4H(a)-TaSe₂ by rVV10 => average DOS within approximately ±0.4 eV of the Fermi level 0.689 states/eV per atom
B19 TiPd (space group Pmma), (100) surface, 13.6 Å film by DFT-r2SCAN => average DOS within approximately ±0.2 eV of the Fermi level 1.205 states/eV per atom
HgGeSe(010) (space group P2₁/m), 7.9 Å film by DFT-r2SCAN => surface formation energy 0.23 J m⁻²
Co₃La₃Sb(0001) (space group P6₃/m), 10.6 Å film by DFT-PBEsol => E_vac − E_F 3.01 eV
K2AgAuTe2 (space group P-6m2) by r2SCAN+D4+SOC (remark: doubtful: it includes the strain energy of another functional's geometry) => ΔH_f -0.72 eV per atom
Zn₃AgTi₁₂ (space group P4/mmm), Ga-for-Zn substitution (GaZn) (site 1 of 2), 1 in 6 by DFT-r2SCAN => average DOS within approximately ±0.4 eV of the Fermi level 1.205 states/eV per atom
Sc₃As₂S(010) (space group Immm), 8.0 Å film by HSE03 => calculated electronic band gap 0.00 eV
Fe6SiGe2 (space group P31m), neutral Fe vacancy (13-fold site), 27-atom cell by MS-B86bl => average DOS within approximately ±0.4 eV of the Fermi level 0.537 states/eV per atom, spin polarisation near the Fermi level -57.40 %, cell spin magnetic moment 35.74 μ_B, highest spin magnetic moment among all atomic sites 2.583 μ_B
B2 AlPd, Ga-for-Pd substitution (GaPd), 12.5% Ga by DFT (LDA) => average DOS within approximately ±0.4 eV of the Fermi level 0.274 states/eV per atom
Al₂Si₂SO₅ (space group Cm) by DFT-r2SCAN => θ_D^el 748.9 K
Mo3Ru2Ni (space group P-6m2), (11-20) surface, 4.1 Å film by HISS (remark: doubtful: it includes the strain energy of another functional's geometry) => surface formation energy 2.73 J m⁻²
In₄AuIrSr₂(010) (space group Amm2), 11.2 Å film by DFT-HSE06 => calculated electronic band gap 0.00 eV
TiZrIn₂F₁₀ (space group Cm) by DFT-PBEsol => ΔH_f -3.01 eV per atom
ThOHCl (space group R3̄m) by HSE06+D3(BJ) => calculated E_g (direct) 5.499 eV, hole effective mass (harmonic mean over directions) 0.919 m0
triclinic NbS₃, Ta-for-Nb substitution (TaNb) (site 1 of 2), 1 in 8 by HSE06+D3(BJ) => calculated largest eigenvalue gap in the neighborhood of the Fermi level 0.964 eV, calculated energy separation between the highest filled and lowest empty states 0.964 eV [lab value: undoped NbS3 (P-1): band gap = 1.0 eV (photoconduction edge)]
S4O15I2 (space group P1), Se substituting for I (site 1 of 2), 25% Se by HSE06+D3(BJ) => calculated energy separation between the highest filled and lowest empty states 2.098 eV, cell spin magnetic moment 1 μ_B
Bi₂Sb₂S₃Te₃ (space group P2/m), free-standing 2D crystal, 1 layer by rVV10 (remark: doubtful: the gap is so narrow that the bands may be inverted) => hole effective mass (harmonic mean over directions) 0.221 m0
Hg₂CdSeTe₂(010) (space group Cmc2₁), 3.9 Å film by PET-MAD-S 1.6 (machine-learned potential) => surface formation energy 0.19 J m⁻²
WTiO₅ (space group Pmm2) by DFT-HSE06 => calculated largest eigenvalue gap in the neighborhood of the Fermi level 1.401 eV, calculated energy separation between the highest filled and lowest empty states 1.401 eV
RuY₃Mg₇ (space group P6₃/mmc), La-for-Y substitution (LaY), 1 in 12 by DFT-HSE06 => average DOS within approximately ±0.4 eV of the Fermi level 0.529 states/eV per atom
Zn₅ScMg₄(101) (space group P4/mmm), 12.8 Å film by DFT-PBEsol => surface formation energy 1.16 J m⁻²
4H-Ge(101̄1), 4.2 Å film, hydrogen-capped by DFT-HSE06 => electron affinity 2.85 eV
zircon-type VScO₄(110) (space group I4₁/amd), 7.2 Å film by r2SCAN+D3(BJ)-ATM => electron affinity 5.11 eV
Nb₅Ta₃C₆Si₂ (space group P3m1), W-for-Ta substitution (WTa) (site 3 of 3), 11.1% W by r2SCAN-L (remark: doubtful) => average DOS within approximately ±0.4 eV of the Fermi level 0.405 states/eV per atom